DFT results

1. WRu2Ni (P4/mmm): r²SCAN bulk modulus K 312 GPa
2. anti-CdI2-type Ti2O (P-3m1): r²SCAN cell length a 2.957 Å, cell length c 4.820 Å, ρ 5.083 g/cc, mean nearest-neighbour distance 2.145 Å, shortest center-to-vertex distance in the Ti coordination polyhedron 2.145 Å, maximum first-shell bond length around titanium 2.145 Å; vs experiment: a = 2.96 Å (anti-CdI2 type, 298 K), density = 5 g/cm³ (hexagonal, X-ray density)
3. LaZn2GeP (Cmcm): MACE-MPA-0 (machine-learned potential) lowest zone-centre optic mode frequency (negative when imaginary) 21.78 cm^-1
4. CuInSn (F-43m): PBEsol single-crystal elastic constant C44 22.73 GPa, Poisson's ratio (Voigt–Reuss–Hill average) 0.345, polycrystalline longitudinal sound velocity 3.703 km/s, polycrystalline transverse sound velocity 1.803 km/s, elastic-constant Debye temperature T_D 218.6 K
5. YCr3Ga2 (P6/mmm): PBE computed gap between occupied and unoccupied bands at the sampled k-points (may overestimate the band gap, reported as 0 below 0.1 eV) 0.00 eV
6. CoNi (R-3m): LAK DOS near E_F (about ±0.2 eV) 0.948 states/eV per atom, average Fermi velocity 3.968 10⁵ m/s, electron spin polarization in an energy window around E_F -74.62 %, maximum atom-resolved spin moment 1.933 μB; vs experiment: CoNi (alloy, Fm-3m): ordered moment = 1.8 μB (for Co, neutron diffuse scattering)
7. Bi2Se3 (P-3m1): PBEsol+D3(BJ) G_H 20.58 GPa, Young's modulus (Voigt–Reuss–Hill average) 54.58 GPa, single-crystal elastic constant C11 82.49 GPa, single-crystal elastic constant C12 37.65 GPa, single-crystal elastic constant C13 38.63 GPa; vs experiment: Bi2Se3 (R-3m): Young's modulus = 58.6 GPa (film, polycrystalline, (00l)-textured, nanoindentation)
8. MgGeN2 (R-3m): PET-OMat-S (machine-learned potential) cell volume per atom 14 Å³/atom
9. InGa3Al4N8 (R3m): HSE06 computed smallest direct gap 2.510 eV
10. In6GaBi (P4/mmm), +1.5% (100) biaxial strain: r²SCAN cell length c 9.064 Å, ρ 7.559 g/cc, mean nearest-neighbour distance 3.241 Å, shortest center-to-vertex distance in the Ga coordination polyhedron 3.183 Å, maximum first-shell bond length around gallium 3.425 Å, strain perpendicular to the (100) plane -1.853 %
11. Y7In2Se3 (C2/m), +3% (001) biaxial strain: LDA computed band gap 0.0 eV
12. Mg2SbAs3 (Cmc21): PBEsol cell volume per atom 28 Å³/atom